First-principles data

Pb2SnTiO6 in #99, neutral Pb on the Sn site, 40 atoms per supercell by HSE06 => computed largest spacing between adjacent energy levels near the Fermi level 2.972 eV, computed E_LUMO − E_HOMO 2.972 eV
6H-SiC in P63mc, Sb substituting for Si (site 2 of 3), 1 in 24 by HSE06 => computed largest spacing between adjacent energy levels near the Fermi level 2.583 eV, computed E_LUMO − E_HOMO 0.000 eV [experimental value: undoped SiC (6H, P63mc): band gap 3.0 eV (298 K)]
Sn2GeSi3N8 in #6, neutral N-site vacancy (site 7 of 8), 28 atoms per supercell by GGA-PBE => computed largest spacing between adjacent energy levels near the Fermi level 1.266 eV, computed E_LUMO − E_HOMO 0.000 eV
LiHS in #26 by HSE06@PBE => computed largest spacing between adjacent energy levels near the Fermi level 4.530 eV, computed E_LUMO − E_HOMO 4.530 eV
SnSiO4 in #65, biaxial ε∥ = +2% on (001) ≡ {001}_tet by HSE06 => computed largest spacing between adjacent energy levels near the Fermi level 3.683 eV, computed E_LUMO − E_HOMO 3.683 eV
Ge2SiN4 in #6 by HSE06+D3(BJ) => computed largest spacing between adjacent energy levels near the Fermi level 4.212 eV, computed E_LUMO − E_HOMO 4.212 eV
SnSe2, neutral Sn vacancy in a sheet, under +1.5% of biaxial strain in its plane, 36-atom cell by HSE06 => computed largest spacing between adjacent energy levels near the Fermi level 1.078 eV, computed E_LUMO − E_HOMO 1.078 eV
CrVO4-III by r²SCAN (remark: doubtful) => computed largest spacing between adjacent energy levels near the Fermi level 1.423 eV [experimental value: band gap 2.62 eV (orthorhombic CrVO4-type (phase III), powder, 300 K, optical absorption)]
Cs2LiInCl6 in #225, substitutional O impurity at the Cl site, x_O = 8.33% by GGA-PBE => computed largest spacing between adjacent energy levels near the Fermi level 2.178 eV, computed E_LUMO − E_HOMO 0.638 eV
Sn3PtSe8 in #10, neutral Se-site vacancy (site 3 of 4), 24 atoms per supercell by r2SCAN+D3(BJ) => computed largest spacing between adjacent energy levels near the Fermi level 0.596 eV, computed E_LUMO − E_HOMO 0.596 eV
Mg5ZnO6 in C2/m by LDA => computed largest spacing between adjacent energy levels near the Fermi level 3.724 eV, computed E_LUMO − E_HOMO 3.724 eV
H4NF in P63mc by LDA => computed largest spacing between adjacent energy levels near the Fermi level 6.028 eV, computed E_LUMO − E_HOMO 6.028 eV